Calculated properties

At the GFN1-xTB (tight binding) level, zincblende Si0.5Ge0.5 (uniaxial [110] strain of +2.25%, laterally clamped) (remark: without LO-TO splitting) shows a highest phonon wavenumber at q = 0 (without LO–TO splitting) of 325 1/cm. Measurements on Si0.5Ge0.5 (diamond-type random alloy, Fd-3m) find a highest zone-centre phonon of 490 cm⁻¹ (film, 300 K, Raman scattering).
According to HSE06+D3(BJ), SnSTe [P63mc] (-1% uniaxial deformation along [1-100]) (remark: without LO-TO splitting) has a highest phonon wavenumber at q = 0 (without LO–TO splitting) of 302 1/cm.
According to hybrid DFT (HSE06), SrIr2As2 [I4/mmm] (remark: without LO-TO splitting) has a highest phonon wavenumber at q = 0 (without LO–TO splitting) of 273 1/cm.
According to PET-OMat-S (machine-learned potential), TiTaGe [I4/mmm] (remark: without LO-TO splitting) has a highest phonon wavenumber at q = 0 (without LO–TO splitting) of 250 1/cm.
At the hybrid DFT (HSE06) level, 1T-palladium diselenide [P-3m1] (external pressure of 10 GPa) (remark: without LO-TO splitting) shows a highest phonon wavenumber at q = 0 (without LO–TO splitting) of 257 1/cm. Experiment gives PdSe2 (orthorhombic puckered pentagonal layered, Pbca) at ambient pressure a highest zone-centre phonon of 271.5 cm⁻¹ (300 K, Raman).
According to rigid-ion Morse (force field), Ba2Sc2O5 [P4/mmm] (at 9 GPa) (remark: without LO-TO splitting) has a highest phonon wavenumber at q = 0 (without LO–TO splitting) of 938 1/cm.
At the DFT (r2SCAN) level, BaSrCuAs2 [Cmc21] (+1.5% [001]/[010] shear strain) (remark: doubtful: it relaxed to a cell whose proportions differ from the given one's by over 8%; without LO-TO splitting) shows a highest phonon wavenumber at q = 0 (without LO–TO splitting) of 221 1/cm.
According to DFT (PBEsol), Pd2AuCu3 [P4/mmm] (remark: without LO-TO splitting) has a highest phonon wavenumber at q = 0 (without LO–TO splitting) of 221 1/cm.
At the DFT (PBEsol) level, Ge2Sn4SiC [Amm2] (remark: without LO-TO splitting) shows a highest phonon wavenumber at q = 0 (without LO–TO splitting) of 493 1/cm.
At the EAM (force field) level, A15 Ta3Au [Pm-3n] (+1% uniaxial deformation along [001]) (remark: without LO-TO splitting) shows a highest phonon wavenumber at q = 0 (without LO–TO splitting) of 199 1/cm.
At the DFT (PBEsol) level, BaAgGa3 [I4mm] (remark: without LO-TO splitting) shows a highest phonon wavenumber at q = 0 (without LO–TO splitting) of 173 1/cm.
At the hybrid DFT (HSE06) level, Y3NbO7 [Cmcm] (remark: without LO-TO splitting) shows a highest phonon wavenumber at q = 0 (without LO–TO splitting) of 927 1/cm.
According to hybrid DFT (HSE06), TaSi2 [Cmcm] (on the lattice of ZrSi2) (remark: without LO-TO splitting) has a highest phonon wavenumber at q = 0 (without LO–TO splitting) of 358 1/cm.
According to MACE-MPA-0 (machine-learned potential), TiS [P63/mmc] (-1.6% biaxial strain in the (10-10) plane) (remark: without LO-TO splitting) has a highest phonon wavenumber at q = 0 (without LO–TO splitting) of 357 1/cm.
According to CHGNet 0.3.0+D3(BJ) (machine-learned potential), CdI2-type stannic selenide (+3.38% [11-20]/[0001] shear strain) (remark: doubtful: it relaxed to a cell whose proportions differ from the given one's by over 8%; without LO-TO splitting) has a highest phonon wavenumber at q = 0 (without LO–TO splitting) of 173 1/cm.
At the r2SCAN+D3(BJ) level, ordered AuAlSe1.5Te0.5 [C2] (remark: without LO-TO splitting) shows a highest phonon wavenumber at q = 0 (without LO–TO splitting) of 371 1/cm.